Computed values

Q: What does the study of doping limits (r²SCAN+rVV10, against HSE06's band edges) give for MgCd3S4 in P-43m?
A: The n-type doping limit below the conduction-band bottom is -0.56 eV, the p-type doping limit above the valence-band top is 0.20 eV and the lower doping limit is -0.56 eV.

Q: What does r²SCAN+rVV10 give for Zn4MnTe4Se in No. 82?
A: The volume is 27.4 Å³ per atom.

Q: What does r²SCAN+rVV10 give for the (010) surface of Zn3TeS2 in No. 9?
A: The semilocal electron affinity is 3.73 eV and the semilocal ionisation energy is 5.80 eV.

Task: estimate the r2SCAN result for the (001) surface of CuGa2AsS2 in No. 119 (remark: may be polar).
Answer: surface energy 1.28 J/m²

Q: What does r2SCAN give for GdAg3 in Pmmn?
A: The net magnetic moment is 0.00 μB per atom.

Q: What does r2SCAN give for Na4F3 in R-3m?
A: The volume is 15.0 Å³ per atom.

Task: estimate the HSE06+D3 result for InAsO3 in No. 160.
Answer: volume 15.2 Å³ per atom

Task: estimate the r²SCAN+rVV10 result for the (100) surface of Zr4Cd2N in Fd-3m.
Answer: surface energy 1.76 J/m²

Task: estimate the HSE06 result for TaSbO4 in No. 52.
Answer: volume 13.7 Å³ per atom
When it is measured, the volume is 13.37 Å³/atom (diffraction).

Task: estimate the RPBE result for Zr6ON5 in C2/m.
Answer: adsorption energy of H by RPBE -0.39 eV

Task: estimate the HSE06 result for SrAgAsO4 in No. 62.
Answer: net magnetic moment 0.00 μB per atom

Q: What does r2SCAN give for Pb in dilute solid solution in Ti2Ge3Si in No. 51?
A: The heat of solution of Pb is 1.72 eV, the heat of solution of Pb at saturation is 1.72 eV and the change of volume by one atom of Pb is 14.4 Å³.

Q: What does r²SCAN+rVV10 give for the (101) surface of BaCdAsF in No. 129?
A: The surface energy is 0.77 J/m².

Q: What does r²SCAN (on a learned potential's structures, which DFT didn't relax again where its forces were small, with any size correction from that potential's own relaxations) give for Ca2AlSnSi2O9F in P1 (ion: H, by: interstitial, directions: 3)?
A: The migration barrier for interstitial H in all three directions is 1.153 eV.

Q: What does r2SCAN give for BiWO2 in No. 13?
A: The computed band gap is 0.00 eV.

Q: What does r²SCAN+DMFT at 600 K with a fixed double counting give for MnFe2Co3 in No. 123 (double counting: fixed, kelvin: 600)?
A: The magnetic ions' share of the states at the poorer edge of the gap by DMFT, taken as 0 if there is no gap or a wide band sets it is 0.00 %.